Calculated properties

Calculations on barite-type lead chromate with DFT-r2SCAN yield a band-gap shift per unit pressure of -17.9 meV/GPa, a calculated ∂E_g/∂(ln V) of 0.41 eV, a calculated dE_g^dir/d ln V of 0.44 eV and an incompressibility K of 23.0 GPa. In experiments on PbCrO4 (P21/c), the pressure slope of the gap is -46 meV/GPa (by optical absorption, on a natural single crystal) and the bulk modulus is 57 GPa (powder, 295 K, X-ray diffraction in a diamond cell).

Calculations on Ba2MgGa2As4 (space group C2/m) with r2SCAN+rVV10 yield a band-gap shift per unit pressure of -3.4 meV/GPa, a calculated ∂E_g/∂(ln V) of 0.16 eV, a calculated dE_g^dir/d ln V of -1.06 eV and an incompressibility K of 48.2 GPa.

With r2SCAN+rVV10, we obtain for Ag2HgSiTeS3 (space group Cm, No. 8) a band-gap shift per unit pressure of 39.9 meV/GPa, a calculated ∂E_g/∂(ln V) of -1.99 eV, a calculated dE_g^dir/d ln V of -1.31 eV and an incompressibility K of 50.0 GPa.

Calculations on NaSmP4O12 (space group P21/c, No. 14) with DFT-r2SCAN (remark: 4f levels left out) yield a band-gap shift per unit pressure of 84.7 meV/GPa, a calculated ∂E_g/∂(ln V) of -4.42 eV, a calculated dE_g^dir/d ln V of -4.45 eV and an incompressibility K of 52.2 GPa.

With DFT-r2SCAN, we obtain for skutterudite Co2Ge3S3 a band-gap shift per unit pressure of 1.1 meV/GPa, a calculated ∂E_g/∂(ln V) of -0.13 eV and an incompressibility K of 119 GPa.

With DFT-r2SCAN, we obtain for Mg4SnGe (space group P4/mmm, No. 123) a band-gap shift per unit pressure of -8.2 meV/GPa, a calculated ∂E_g/∂(ln V) of 0.41 eV, a calculated dE_g^dir/d ln V of 0.41 eV and an incompressibility K of 50.2 GPa.

Calculations on CuC8H16S4I (space group I4, No. 79) with r2SCAN+rVV10 yield a band-gap shift per unit pressure of 5.7 meV/GPa, a calculated ∂E_g/∂(ln V) of -0.08 eV, a calculated dE_g^dir/d ln V of -0.21 eV and an incompressibility K of 14.5 GPa.

Calculations on K3SiS3 (space group C2/m, No. 12) with r2SCAN+rVV10 yield a band-gap shift per unit pressure of 136 meV/GPa, a calculated ∂E_g/∂(ln V) of -3.52 eV, a calculated dE_g^dir/d ln V of -2.95 eV and an incompressibility K of 26.0 GPa.

With DFT-r2SCAN, we obtain for K3PdHS2O6Cl2 (space group Cmc21) a band-gap shift per unit pressure of -23.8 meV/GPa, a calculated ∂E_g/∂(ln V) of 0.46 eV, a calculated dE_g^dir/d ln V of 0.41 eV and an incompressibility K of 19.4 GPa.

Calculations on orthorhombic vanadium pentoxide (space group Pmmn, No. 59) with r2SCAN+rVV10 yield a band-gap shift per unit pressure of -92.1 meV/GPa, a calculated ∂E_g/∂(ln V) of 4.40 eV, a calculated dE_g^dir/d ln V of 2.40 eV and an incompressibility K of 47.8 GPa. As measured, it has a bulk modulus of 50 GPa.

Calculations on C11H9N3O4 (space group P21/m, No. 11) with r2SCAN+rVV10 yield a band-gap shift per unit pressure of -53.6 meV/GPa, a calculated ∂E_g/∂(ln V) of 0.92 eV, a calculated dE_g^dir/d ln V of 0.58 eV and an incompressibility K of 17.2 GPa.

With DFT-r2SCAN, we obtain for Ca2Ge3O8 (space group C2/m, No. 12) a band-gap shift per unit pressure of 49.5 meV/GPa, a calculated ∂E_g/∂(ln V) of -7.26 eV, a calculated dE_g^dir/d ln V of -7.85 eV and an incompressibility K of 147 GPa.